Calculated properties

When Cu3AgCl4 (I-42m, #121) is calculated with MACE-MPA-0+D3(BJ) (machine-learned potential), the mean atomic volume is 20.6 A^3/atom. When LiVF6 (C2/m) (-1.2% uniaxial strain along [001]) is calculated with PET-OMAD-S (machine-learned potential), the mean atomic volume is 13.2 A^3/atom. When CdI2-type HfS2 (-0.75% equibiaxial strain in (0001)) is calculated with r2SCAN+D3(BJ), the mean atomic volume is 21.9 A^3/atom. When CsIO3 (R3m) is calculated with PBEsol, the mean atomic volume is 19.7 A^3/atom. Experimentally, it has a volume of 20.37 Å³/atom (296 K, diffraction). When marcasite FeTe2 (Pnnm) (at 1.5 GPa) is calculated with PET-OMAD-S (machine-learned potential), the mean atomic volume is 20.3 A^3/atom. As measured, FeTe2 (Pnnm) at ambient pressure has a volume of 21.44 Å³/atom (diffraction). When CdHg3S2Te2 (R3m, #160) is calculated with PBEsol, the mean atomic volume is 29.7 A^3/atom. We ran PET-MAD-S 1.6+D3(BJ) (machine-learned potential) on Zn4SSe3 (P-43m, #215) (4 GPa) and found that its mean atomic volume is 20.4 A^3/atom. We ran r2SCAN on Zr2CoNi (P21/m, #11) and found that its mean atomic volume is 16.3 A^3/atom. We ran HSE06 on chalcopyrite CdGeP2 (I-42d) (-1.5% uniaxial strain along [001]) and found that its mean atomic volume is 22.4 A^3/atom. In the lab, unstrained CdGeP2 (I-42d) shows a volume of 22.15 Å³/atom (diffraction). When ZrSSe (P3m1, #156) is calculated with r2SCAN+D3(BJ), the mean atomic volume is 24.1 A^3/atom. We ran PET-OMat-S (machine-learned potential) on MnRhF6 (R-3, #148) (remark: not the ground state) and found that its mean atomic volume is 13.7 A^3/atom. We ran PET-OMat-S (machine-learned potential) on Hf3Zn2In (P4/mmm) (+1% uniaxial strain along [001]) and found that its mean atomic volume is 19.3 A^3/atom. When CdInGaSiO6 (R3, #146) is calculated with PBEsol, the mean atomic volume is 10.7 A^3/atom. We ran r2SCAN+rVV10 on rock-salt CaTe (1.5 GPa) and found that its mean atomic volume is 31.1 A^3/atom. In the lab, CaTe (Fm-3m) at ambient pressure shows a volume of 31.93 Å³/atom (diffraction). When MgZnS2 (R-3m, #166) is calculated with HSE06, the mean atomic volume is 23.0 A^3/atom. We ran LDA+SOC on LaOBr (P4/nmm, #129) (1.5 GPa) and found that its mean atomic volume is 19.6 A^3/atom. Experimentally, LaOBr (P4/nmm) at ambient pressure has a volume of 21.07 Å³/atom (diffraction).